| Crystal | Symmetry | System | Theory | Volume [Å³ per atom] | measured |
|---|---|---|---|---|---|
| Sb2AlP2As | #139 | - | PBEsol+D3(BJ) | 19.6 | - |
| GeF4 | #15 | - | CHGNet 0.3.0+D3(BJ) (machine-learned potential) | 15.3 | GeF4 (I-43m): volume = 16.50 Å³/atom (diffraction) |
| Ca2Pd2Sn3Ge | #8 | - | r2SCAN meta-GGA | 22.3 | - |
| LiSb3O4Cl2 | #38 | - | r2SCAN+D4 | 16.3 | - |
| CsRb2BiO4 | I-42m | - | DFT (PBEsol) | 24.5 | - |
| Al3PAs2 | I-4m2 | - | DFT (PBEsol) | 22.1 | - |
| In3Ag2Co2Sb3 | P3m1 | at 8 GPa | vdW-DF2 | 22.4 | - |
| SiGeO4 | #4 | - | r2SCAN meta-GGA | 14.5 | - |
| C6H18B3Cl6N3Ge3 | #161 | - | SevenNet-0+D3(BJ) (machine-learned potential) | 12.2 | - |
| Ca3PbSn2O9 | P-3m1 | - | HSE06 hybrid DFT | 13.6 | - |
| Sc2CoAl4Ge2 | #139 | - | HSE06 hybrid DFT | 16.7 | - |
| RuNi3Cu3Al | R3m | - | DFT (PBEsol) | 11.5 | - |
| MgGeO3 | #146 | R3 ordering, 62% unlike pairs | r2SCAN meta-GGA | 9.7 | MgGeO3 (C2/c): volume = 10.88 Å³/atom (293 K, diffraction) |
| Sr3Ta2ZrO9 | #164 | - | DFT (PBEsol) | 13.3 | - |
| Sr2PtCu | #194 | (0001) plane strained biaxially by +3% | DFT (PBEsol) | 32.3 | - |
| HfGeSn2Se8 | P-1 | - | r2SCAN+D3(BJ) | 25.6 | - |